Simulation summary

[r²SCAN] hexagonal GeCr₄O₇ (P6₃): largest spin moment on one atom = 3.420 μB
[revPBE] tetragonal Al₂FeLa₃O₉ (P4/mmm) (remark: doubtful: the k-mesh, or the interpolation on it, may be too coarse): largest spin moment on one atom = 2.195 μB
[HSE06] Ba2OsAlO6 (Fm-3m) (remark: not the ground state): largest spin moment on one atom = 2.084 μB
[PBE+U] monoclinic MnZnPO₅ (C2/c): largest spin moment on one atom = 3.890 μB
[HSE06] GdLuBr6, sheet: largest spin moment on one atom = 6.864 μB
[LDA (VWN)] tetragonal BiPtGd (P4₂/mmc): largest spin moment on one atom = 6.937 μB; vs observed: BiPtGd (half-Heusler (MgAgAs type), F-43m): ordered moment = 7.6 μB (for Gd, 0 K, neutron powder diffraction)
[GGA-PBE] monoclinic CoY₂Si₂ (C2/m): largest spin moment on one atom = 0.010 μB
[TPSS] YFeO3 (P63/mmc), spins alternating (0001) planes: largest spin moment on one atom = 3.812 μB
[r²SCAN] triclinic VCrOF₅ (P1): largest spin moment on one atom = 2.830 μB
[r²SCAN] orthorhombic NiCrO₄ (nickel chromate) (Pnma): largest spin moment on one atom = 1.580 μB
[PBE+U] MgEu4Tl (Fmmm): largest spin moment on one atom = 6.850 μB
[LAK] rhombohedral FeCr₃Si₄ (R3) (remark: doubtful): largest spin moment on one atom = 1.648 μB
[r²SCAN] monoclinic MnAgCaF₆ (C2/c): largest spin moment on one atom = 3.760 μB
[r²SCAN] monoclinic VTlO₂F₂ (P2₁): largest spin moment on one atom = 0.000 μB
[PBE+U] Na2LiCoF6 (P21/c): largest spin moment on one atom = 3.270 μB
[vdW-DF] rhombohedral V₂ZrHf₂O₁₀ (R3m): largest spin moment on one atom = 1.091 μB
[PBE+U] Sr2RuFeO6 (I4/mmm): largest spin moment on one atom = 4.260 μB
[GGA-PBE] cubic Co₂₀Mn₃P₆ (Fm3̄m): largest spin moment on one atom = 3.570 μB
[LDA] VTe (Cmcm): largest spin moment on one atom = 1.727 μB
[r²SCAN] trigonal SnVS₄ (P3m1), (0001) biaxial strain, ε = -1.5%: largest spin moment on one atom = 1.260 μB
[rev-vdW-DF2] rhombohedral FeCrCl₃Br₃ (R3): largest spin moment on one atom = 3.703 μB
[GGA-PBEsol] spinel manganese gallate (remark: not the ground state): largest spin moment on one atom = 4.371 μB; vs observed: ordered moment = 3.6 μB (cubic, for Mn, 4.2 K)
[r²SCAN] rhombohedral Mn₃Mg₃B₄O₁₂ (R3): largest spin moment on one atom = 4.540 μB
[PBE+D3(BJ)] β-titanium trichloride, in the unit cell of ZrCl₃: largest spin moment on one atom = 0.167 μB